compound; symmetry; system; theory; average volume per atom [Å³/atom]; experimental value
YHS2; Pmn2_1; -; rVV10; 21.6; -
HfSn2Se6; R-3; -; BEEF-vdW; 29.5; -
B19 WIr; Pmma; -; PET-OMat-S (machine-learned potential); 15.2; volume 14.78 Å³/atom (diffraction)
Li6PN; P-6m2; 1 + 1 superlattice; PBEsol+D3(BJ); 11.0; -